DFT results

CdIn2TeSSe2 in P1 by DFT (r2SCAN) => average ε∞ 6.707, zero-frequency electronic refractive index (directional average) 2.590
tetragonal InAlP₂ in P-4m2, ε_biax = -3% in the (100) plane by DFT (r2SCAN) (remark: doubtful) => average ε∞ 8.296, zero-frequency electronic refractive index (directional average) 2.880; vs experimental value: InAlP2 (alloy, F-43m): refractive index 2.9251 (film, at 1735.21 nm, spectroscopic ellipsometry at 1.735 µm)
orthorhombic K₂Mg₃GeP₄ in C222 by DFT-PBEsol (remark: doubtful) => average ε∞ 7.096, zero-frequency electronic refractive index (directional average) 2.664
monoclinic silicon(IV) oxide in C2, uniaxially strained by +0.75% along [100] by EV93 => average ε∞ 2.010, zero-frequency electronic refractive index (directional average) 1.418; vs experimental value: unstrained SiO2 (phase not stated): refractive index 1.55 (average index); unstrained SiO2 (α-quartz, P3121): electronic permittivity 2.4
CsAgSiF6 in P312 by DFT (r2SCAN) => average ε∞ 1.948, zero-frequency electronic refractive index (directional average) 1.396, birefringence (ne − no) -0.030
Rb2CuAuC4 in Pmmm by DFT-PBEsol => average ε∞ 3.982, zero-frequency electronic refractive index (directional average) 1.996
Rb2OsO2F4 in C2/m by DFT (r2SCAN) => average ε∞ 2.546, zero-frequency electronic refractive index (directional average) 1.596
MgAl2Se4 in P-42m by DFT (r2SCAN) => average ε∞ 4.936, zero-frequency electronic refractive index (directional average) 2.222, birefringence (ne − no) -0.077
Ba3HfTiSnO9 in P3m1 by DFT-PBEsol => average ε∞ 5.149, zero-frequency electronic refractive index (directional average) 2.269, birefringence (ne − no) -0.012
LuYTa2O8 in P2 by N12 => average ε∞ 4.511, zero-frequency electronic refractive index (directional average) 2.124
monoclinic AgSr₂LaSe₄ in P2/m by DFT (r2SCAN) => average ε∞ 5.902, zero-frequency electronic refractive index (directional average) 2.429
orthorhombic strontium tin oxide in Imma by EV93 => average ε∞ 4.086, zero-frequency electronic refractive index (directional average) 2.021
fergusonite LuNbO4 in C2/c, +2.4% uniaxial strain along [100], other dimensions held by r2SCAN+D3(BJ)-ATM => average ε∞ 4.559, zero-frequency electronic refractive index (directional average) 2.135
cubic HgZn₃Se₄ in P-43m, in the HgZn₃S₄ lattice by EV93 => average ε∞ 7.072, zero-frequency electronic refractive index (directional average) 2.659, birefringence (ne − no) 0.000
rhombohedral PSeBr in R3m by SOGGA (remark: doubtful) => average ε∞ 14.22, zero-frequency electronic refractive index (directional average) 3.771
CsRb2InBr3Cl in Pm, +0.8% biaxial strain in the (001) plane by DFT-PBEsol => average ε∞ 3.080, zero-frequency electronic refractive index (directional average) 1.755